{"compound": "orthorhombic BiPd", "space_group": "Cmc2_1, no. 36", "system": "+1.6% equibiaxial strain in (100)", "method": "PBEsol", "lattice constant a [Å]": 8.565, "lattice constant b [Å]": 7.312, "lattice constant c [Å]": 10.76, "density [g/cm³]": 12.44, "mean distance to the nearest neighbour [Å]": 2.843, "shortest distance from Bi to its first shell of neighbours [Å]": 2.836, "measured": "BiPd (Cmc21): a = 8.707, b = 7.203, c = 10.662 Å (diffraction, on the paper's own axes); unstrained BiPd (sobolevskite, P63/mmc): density 11.88 g/cm³ (X-ray density)"}
{"compound": "ZrOSe", "space_group": "P213", "method": "PBE", "volume [Å³ per atom]": 16.9}
{"compound": "Rb4Pd3Ni3S8", "space_group": "C2", "system": "-1% biaxial strain in the (001) plane", "method": "PBEsol", "remark": "doubtful", "mean electron effective mass [electron masses]": 1.00}
{"compound": "trigonal ordered Mg0.5Zn0.5Se", "space_group": "P3m1, no. 156", "method": "PBEsol", "remark": "without LO-TO splitting", "highest zone-center phonon frequency [cm⁻¹]": 292}
{"compound": "cubic Cs2NiF6 (caesium hexafluoronickelate(IV))", "space_group": "Fm-3m, no. 225", "method": "r2SCAN", "mean electron effective mass [electron masses]": 5.39}
{"compound": "orthorhombic ordered In0.5Ga0.5S", "space_group": "I222, no. 23", "method": "SCAN", "remark": "doubtful: it includes the strain energy of another functional's geometry", "formation energy [eV per atom]": -0.56}
{"compound": "YMnNbO6", "space_group": "P312", "method": "PBE+U", "volume [Å³ per atom]": 12.5}
{"compound": "monoclinic ordered GeS0.75Se1.25", "space_group": "C2, no. 5", "system": "ε_biax = +2% in the (001) plane, all other strains zero", "method": "optB88-vdW", "remark": "doubtful", "mean electron effective mass [electron masses]": 0.84}
{"compound": "ScAlN2", "space_group": "P3m1", "method": "GW (G0W0 from PBEsol)", "computed smallest direct gap [eV]": 4.556}
{"compound": "ScF3", "space_group": "P-3m1", "system": "at 12 GPa", "method": "PBEsol", "remark": "without LO-TO splitting", "highest zone-center phonon frequency [cm⁻¹]": 524, "measured": "ScF3 (Pm-3m) at ambient pressure: highest zone-centre phonon 520 cm⁻¹ (powder, infrared absorption band)"}
{"compound": "tetragonal BiPPt2Sr", "space_group": "I4mm, no. 107", "method": "r2SCAN", "density [g/cm³]": 10.71, "mean distance to the nearest neighbour [Å]": 2.666, "lattice constant a [Å]": 4.532, "lattice constant c [Å]": 10.83, "mean distance from the Pt site to its 2 nearest neighbours [Å]": 2.407}
{"compound": "hexagonal ZnTe (zinc telluride)", "space_group": "P6_3mc, no. 186", "method": "PBE", "volume [Å³ per atom]": 29.5, "measured": "ZnTe (F-43m): volume 28.08 Å³/atom (diffraction)"}
{"compound": "hexagonal Hf5N6Zr", "space_group": "P-6m2, no. 187", "system": "pressure: 4 GPa", "method": "AM05", "computed band gap [eV]": 0.00}
{"compound": "Bi2Te3", "system": "sheet, +1% uniaxial strain along a shortest lattice vector", "method": "GLLB-SC", "hole mass (harmonic mean over directions) [m_e]": 0.373}
{"compound": "rhombohedral CN6Ti7", "space_group": "R-3m, no. 166", "system": "[1-100] axis strained uniaxially by -3.6%", "method": "r2SCAN", "lattice constant a [Å]": 2.928, "lattice constant c [Å]": 51.97, "density [g/cm³]": 5.449, "mean distance to the nearest neighbour [Å]": 2.082, "shortest distance from C to its first shell of neighbours [Å]": 2.087, "longest distance from C to its first shell of neighbours [Å]": 2.118}
{"compound": "trigonal AsClTi", "space_group": "P3m1, no. 156", "system": "+1% equibiaxial strain in (0001)", "method": "PET-OMAD-S+D3(BJ) (machine-learned potential)", "lowest optical phonon at the zone centre (negative if imaginary) [cm⁻¹]": 172.6}
{"compound": "monoclinic O2SnZn", "space_group": "P2_1/m, no. 11", "system": "pressure: 9 GPa", "method": "PBE+D3(BJ)", "lattice constant a [Å]": 4.620, "lattice constant b [Å]": 3.253, "lattice constant c [Å]": 7.104, "density [g/cm³]": 6.758, "mean distance to the nearest neighbour [Å]": 2.034}
{"compound": "monoclinic ordered Sc0.75Al0.25N", "space_group": "C2/m, no. 12", "system": "[100], [010] shear strain component = +6.75%", "method": "PBE", "remark": "without LO-TO splitting", "highest zone-center phonon frequency [cm⁻¹]": 675}
{"compound": "half-Heusler titanium cobalt antimonide", "system": "pressure: 2 GPa", "method": "B3LYP", "computed band gap [eV]": 1.98}
{"compound": "Si2COS", "space_group": "Cc", "system": "-2.4% uniaxial strain along [010]", "method": "PBEsol", "remark": "doubtful", "mean electron effective mass [electron masses]": 0.60}
{"compound": "WMoO6", "space_group": "Pmma", "system": "+2% biaxial strain in the (100) plane, other dimensions held", "method": "PBE", "energy relative to the unstrained cell [meV/atom]": 10.74, "mean in-plane stress, positive in tension [GPa]": 5.990}
{"compound": "hexagonal CdS (cadmium monosulfide)", "space_group": "P6_3mc, no. 186", "system": "ε_biax = +1% in the (10-10) plane, all other strains zero", "method": "GLLB-SC", "mean electron effective mass [electron masses]": 0.17, "measured": "unstrained CdS (phase not stated): electron mass 0.2 m_e (isotropic)"}
{"compound": "ilmenite-type potassium metaantimonate", "system": "[0001], [11-20] shear strain component = +2.25%", "method": "PBE", "remark": "doubtful", "hole mass (harmonic mean over directions) [m_e]": 4.217}
{"compound": "orthorhombic Cu5HoNi", "space_group": "Pnma, no. 62", "method": "PBE", "volume [Å³ per atom]": 14.1}
{"compound": "orthorhombic InN4ScY2", "space_group": "Cmme, no. 67", "method": "LDA", "remark": "doubtful: it includes the strain energy of another functional's geometry", "energy relative to the I-4m2 order [meV/atom]": -2.624}
{"compound": "Cd5HgS3Te3", "space_group": "P3m1", "system": "+2% biaxial strain in the (11-20) plane", "method": "MACE-MPA-0 (machine-learned potential)", "energy relative to the unstrained cell [meV/atom]": 4.633, "mean in-plane stress, positive in tension [GPa]": 1.170}
{"compound": "tetragonal Fe2IrPd", "space_group": "P4/mmm, no. 123", "system": "ε_biax = +1.6% in the (001) plane, all other strains zero", "method": "r2SCAN", "net magnetic moment [μB per atom]": 0.00}
{"compound": "A-type yttrium sesquioxide", "space_group": "P-3m1, no. 164", "system": "ε_biax = +2% in the (10-10) plane, all other strains zero", "method": "PBEsol", "remark": "without LO-TO splitting", "highest zone-center phonon frequency [cm⁻¹]": 480, "measured": "unstrained Y2O3 (Ia-3): highest zone-centre phonon 592 cm⁻¹ (powder, Raman)"}
{"compound": "Hf3TaC4", "space_group": "Pm-3m", "method": "r2SCAN", "density of states within about 0.2 eV of the Fermi level [states/eV per atom]": 0.161, "shear modulus (Hill average) [GPa]": 212.5, "Young's modulus (Hill average) [GPa]": 507.7, "elastic constant C11 [GPa]": 576.1, "elastic constant C12 [GPa]": 127.9, "elastic constant C44 [GPa]": 205.1}
{"compound": "trigonal CNNbTa", "space_group": "P3m1, no. 156", "system": "ε_biax = +2.4% in the (0001) plane, all other strains zero", "method": "r2SCAN+rVV10", "computed band gap [eV]": 0.00}
{"compound": "BaMgC2O6", "space_group": "R-3m", "system": "started as R-3m", "method": "MACE-MPA-0 (machine-learned potential)", "volume [Å³ per atom]": 12.8, "measured": "volume 12.21 Å³/atom (diffraction)"}
{"compound": "InP3O9", "space_group": "Cc", "system": "-0.8% biaxial strain in the (001) plane", "method": "PBE0@PBE", "computed smallest direct gap [eV]": 7.113}